Calculated properties

Ni2Cu (space group I4/mmm) | DFT-PBEsol | density of states within about 0.2 eV of the Fermi level 1.464 states/eV per atom | mean Fermi velocity 2.187 10⁵ m/s | spin polarisation near the Fermi level -70.15 % | largest spin moment on one atom 0.490 μB
HfZr3O8 (space group C2/m) | PET-OMAD-S (machine-learned potential) | volume 10.7 Å³ per atom
CdHgSSe (space group P3m1), uniaxially strained by +0.75% along [11-20] | PET-OMat-S (machine-learned potential) (remark: without LO-TO splitting) | highest zone-center phonon 230 cm⁻¹
La4MgOS6 (space group P63mc), uniaxially strained by +1% along [0001] | DFT-PBE | hole mass (harmonic mean over directions) 0.794 m_e | energy relative to the unstrained cell 0.720 meV/atom | uniaxial stress, positive in tension 1.024 GPa
MgGeN2 (space group P3m1) | PET-OMat-S+D3(BJ) (machine-learned potential) | elastic constant C44 57.34 GPa
In2Al2As3Sb (space group Pm) | PET-MAD-S 1.6 (machine-learned potential) | bulk modulus 57 GPa
Ga4PAs3 (space group R3m) | GW (G₀W₀@PBE) | calculated band gap 1.62 eV; vs experimental value: Ga4PAs3 (alloy, F-43m): band gap 1.72 eV (film, photoluminescence)
Ga3AlP4 (space group P3m1), uniaxially strained by +2% along [0001] | HSE06@PBE | calculated smallest direct gap 2.455 eV
Sn3Si5 (space group P3m1) | PET-MAD-S 1.6 (machine-learned potential) | lowest optical phonon at the zone centre (negative if imaginary) 37.26 cm⁻¹
rocksalt NbN | revPBE (remark: doubtful) | density of states within about 0.2 eV of the Fermi level 0.451 states/eV per atom
Ga5P3As2 (space group R3m) | PET-OMat-S+D3(BJ) (machine-learned potential) | volume 21.2 Å³ per atom
YCrTeO6 (space group P-31c) | PBE+U | magnetic moment 0.33 μB per atom
2H-SiC (space group P63mc), +1.6% biaxial strain parallel to (10-10) | GFN1-xTB (tight binding) | hole mass (harmonic mean over directions) 1.023 m_e | energy relative to the unstrained cell 8.096 meV/atom | mean in-plane stress, positive in tension 7.047 GPa; vs experimental value: unstrained SiC (6H, P63mc): hole mass 1 m_e (single overall value)
HfPtSe4 (space group P2/m) | PBE+D3(BJ) | formation energy -0.76 eV per atom
B2 YAg | DFT-r2SCAN | volume 23.9 Å³ per atom; vs experimental value: volume 23.52 Å³/atom (diffraction)
AgSbTi2O6 (space group R3) | DFT-PBE | formation energy -2.14 eV per atom
Ti2TaNbRu4 (space group P4/mmm) | DFT-r2SCAN | volume 15.1 Å³ per atom
NaAgCl2 (space group R-3m) | DFT (LDA) (remark: doubtful: it includes the strain energy of another functional's geometry) | energy relative to the P3m1 order 1.966 meV/atom
ZrTiGe2 (space group Amm2) | DFT-PBE | longest distance from Ge to its first shell of neighbours 3.262 Å
Au2GeCO (space group Amm2) | PBE+D3(BJ) | calculated band gap 0.00 eV
GaB5As6 (space group Pmm2), uniaxial strain ∥ [001]: -3%, transverse dimensions constant | DFT-PBEsol | energy relative to the unstrained cell 10.45 meV/atom | uniaxial stress, positive in tension -7.120 GPa
Mo3Si5C8 (space group P3m1), -0.75% biaxial strain in the (0001) plane | PET-MAD-S 1.6 (machine-learned potential) | volume 11.1 Å³ per atom
β-Na3PS4, uniaxially strained by +4.5% along [111] | DFT-PBE | calculated smallest direct gap 2.144 eV; vs experimental value: unstrained Na3PS4 (P-421c): band gap 4.05 eV (powder, UV-vis diffuse reflectance)
Cs4Au6S5 (space group P31m), external pressure of 0.5 GPa | HSE06@PBE | calculated smallest direct gap 3.157 eV
Hf8C5 (space group R-3m), -1% biaxial strain parallel to (0001) | DFT-r2SCAN | calculated band gap 0.00 eV
Na2SiO3 (space group Cmc21), +2% biaxial strain in the (010) plane, other dimensions held | WC | calculated band gap 3.77 eV
Ge5Si (space group Imm2), +1.5% biaxial strain parallel to (001) | DFT-r2SCAN | hole mass (harmonic mean over directions) 0.074 m_e | energy relative to the unstrained cell 4.479 meV/atom | mean in-plane stress, positive in tension 2.097 GPa
Ba2LaTaO6 (space group C2/m) | DFT-PBEsol (remark: doubtful) | electron effective mass 0.75 electron masses
zircon-type ZrSiO4, +1.5% biaxial strain parallel to (001) | HSE06@PBE | calculated smallest direct gap 7.007 eV
CaZn2As2 (space group P-3m1) | DFT-PBEsol | volume 20.4 Å³ per atom; vs experimental value: volume 21.03 Å³/atom (diffraction)
In2AlSb3 (space group P3m1) | DFT-PBEsol | calculated smallest direct gap 0.153 eV
HfW (space group P4/mmm) | DFT-r2SCAN | formation energy 0.36 eV per atom